Calculated properties

* matlockite-type bismuth oxyiodide: vdW-DF3-opt2 (remark: without LO-TO splitting) highest Γ-point phonon frequency 425 1/cm
* orthorhombic palladium diselenide (No. 61): RPBE (remark: it relaxed far from the starting structure; without LO-TO splitting) highest Γ-point phonon frequency 250 1/cm [experiment: highest zone-centre phonon = 271.5 cm⁻¹ (orthorhombic puckered pentagonal layered, 300 K, Raman)]
* LiV3O8 (P21/m): r2SCANh (remark: without LO-TO splitting) highest Γ-point phonon frequency 1095 1/cm
* hexagonal beryllium (Be) (No. 194): PET-MAD, harmonic, on a structure that the potential relaxed and DFT didn't (remark: without LO-TO splitting) highest Γ-point phonon frequency 658 1/cm
* rock-salt SrS (Fm-3m): vdW-DF2 (remark: without LO-TO splitting) highest Γ-point phonon frequency 173 1/cm [experiment: zone-centre TO phonon = 194 cm⁻¹ (NaCl type)]
* alpha-tin (No. 227): revPBE (remark: without LO-TO splitting) highest Γ-point phonon frequency 168 1/cm [experiment: Sn (diamond cubic (alpha-Sn), Fd-3m): highest zone-centre phonon = 198 cm⁻¹ (film, 300 K, Raman spectroscopy)]
* rock-salt CaS (Fm-3m): revTPSS (remark: without LO-TO splitting) highest Γ-point phonon frequency 228 1/cm [experiment: highest zone-centre phonon = 229 cm⁻¹ (single crystal, infrared reflection)]
* cubic strontium fluoride: RPBE (remark: without LO-TO splitting) highest Γ-point phonon frequency 254 1/cm [experiment: highest zone-centre phonon = 383 cm⁻¹ (fluorite, 300 K)]
* rock salt magnesium sulfide: HSEsol (remark: without LO-TO splitting) highest Γ-point phonon frequency 245 1/cm [experiment: highest zone-centre phonon = 240 cm⁻¹ (infrared spectroscopy)]
* cubic diamond (carbon): revPBE+D3 (remark: without LO-TO splitting) highest Γ-point phonon frequency 1314 1/cm [experiment: highest zone-centre phonon = 1332 cm⁻¹ (diamond, single crystal, T2g, Raman)]
* chalcopyrite cadmium silicon phosphide: SCAN (remark: without LO-TO splitting) highest Γ-point phonon frequency 481 1/cm
* rock salt tin telluride (No. 225): r2SCAN+D4 (remark: negative for an imaginary frequency, so the structure is unstable in this method; without LO-TO splitting) highest Γ-point phonon frequency -38 1/cm [experiment: zone-centre TO phonon = 3.2 meV (rock salt, 4 K)]
* delafossite cuprous ferrite (No. 166): optB86b-vdW (remark: without LO-TO splitting) highest Γ-point phonon frequency 672 1/cm [experiment: highest zone-centre phonon = 692 cm⁻¹ (delafossite 3R rhombohedral, single crystal, 300 K, polarized micro-Raman)]
* cubic silicon pyrophosphate (No. 205): BEEF-vdW (remark: without LO-TO splitting) highest Γ-point phonon frequency 1308 1/cm [experiment: highest zone-centre phonon = 1234 cm⁻¹ (cubic, polycrystal, Ag mode, Raman spectroscopy)]
* wurtzite BeO (P63mc): BLYP (remark: without LO-TO splitting) highest Γ-point phonon frequency 864 1/cm [experiment: highest zone-centre phonon = 1097 cm⁻¹ (bromellite, Raman)]
* rhombohedral triniobium octabromide (Nb3Br8) (No. 166): rev-vdW-DF2 (remark: without LO-TO splitting) highest Γ-point phonon frequency 303 1/cm [experiment: highest zone-centre phonon = 310 cm⁻¹ (300 K, polarized Raman scattering)]
* hexagonal cadmium sulfide: PET-OMAD, harmonic, on a structure that the potential relaxed and DFT didn't (remark: without LO-TO splitting) highest Γ-point phonon frequency 294 1/cm [experiment: CdS (F-43m): highest zone-centre phonon = 246 cm⁻¹ (film, 4.1 nm, 100 K, in situ resonant Raman)]
* Ta2AlC MAX phase (P63/mmc): LAK (remark: without LO-TO splitting) highest Γ-point phonon frequency 667 1/cm
* cubic strontium chloride: r²SCAN (remark: without LO-TO splitting) highest Γ-point phonon frequency 183 1/cm
* zero-dimensional perovskite Cs4PbBr6 (R-3c): revTPSS (remark: without LO-TO splitting) highest Γ-point phonon frequency 118 1/cm [experiment: Cs4PbBr6 (R-3c): highest zone-centre phonon = 126 cm⁻¹ (film, Raman spectroscopy)]
* bromargyrite (silver bromide): PBE+D3 (remark: without LO-TO splitting) highest Γ-point phonon frequency 87 1/cm [experiment: highest zone-centre phonon = 85 cm⁻¹ (25 K, far-infrared reflection)]
* AlB2-type MgB2 (P6/mmm): PET-OMAD, harmonic, on a structure that the potential relaxed and DFT didn't (remark: without LO-TO splitting) highest Γ-point phonon frequency 741 1/cm
* monoclinic lanthanum vanadate: r2SCAN, harmonic (remark: without LO-TO splitting) highest Γ-point phonon frequency 897 1/cm [experiment: highest zone-centre phonon = 882 cm⁻¹ (single crystal, polarized Raman)]
* β-silicon carbide: rVV10 (remark: without LO-TO splitting) highest Γ-point phonon frequency 764 1/cm [experiment: highest zone-centre phonon = 797.5 cm⁻¹ (3C (zinc blende), 292 K, FTIR reflectance)]
* 1T-titanium diselenide: LDA (remark: without LO-TO splitting) highest Γ-point phonon frequency 316 1/cm
* Ca12Al14O33 (I-4): optB88-vdW (remark: without LO-TO splitting) highest Γ-point phonon frequency 910 1/cm
* KLuW2O8 (C2/c): vdW-DF-cx (remark: without LO-TO splitting) highest Γ-point phonon frequency 919 1/cm
* monoclinic gallium telluride: PBE0 (remark: without LO-TO splitting) highest Γ-point phonon frequency 286 1/cm [experiment: highest zone-centre phonon = 283 cm⁻¹ (monoclinic layered, single crystal, 300 K, micro-Raman)]
* NaCl-type ytterbium telluride: PBE+D3 (remark: without LO-TO splitting) highest Γ-point phonon frequency 126 1/cm [experiment: zone-centre TO phonon = 98 cm⁻¹ (IR)]
* mcconnellite (cuprous chromite): revPBE+D3 (remark: without LO-TO splitting) highest Γ-point phonon frequency 675 1/cm [experiment: highest zone-centre phonon = 703 cm⁻¹ (3-layer polytype, powder, Raman)]
* rock-salt YbS (Fm-3m): revPBE (remark: without LO-TO splitting) highest Γ-point phonon frequency 200 1/cm [experiment: zone-centre TO phonon = 203 cm⁻¹ (77 K, IR)]
* cubic gallium antimonide: PET-MAD, harmonic, on a structure that the potential relaxed and DFT didn't (remark: without LO-TO splitting) highest Γ-point phonon frequency 221 1/cm [experiment: highest zone-centre phonon = 225.6 cm⁻¹ (zinc blende, Raman scattering)]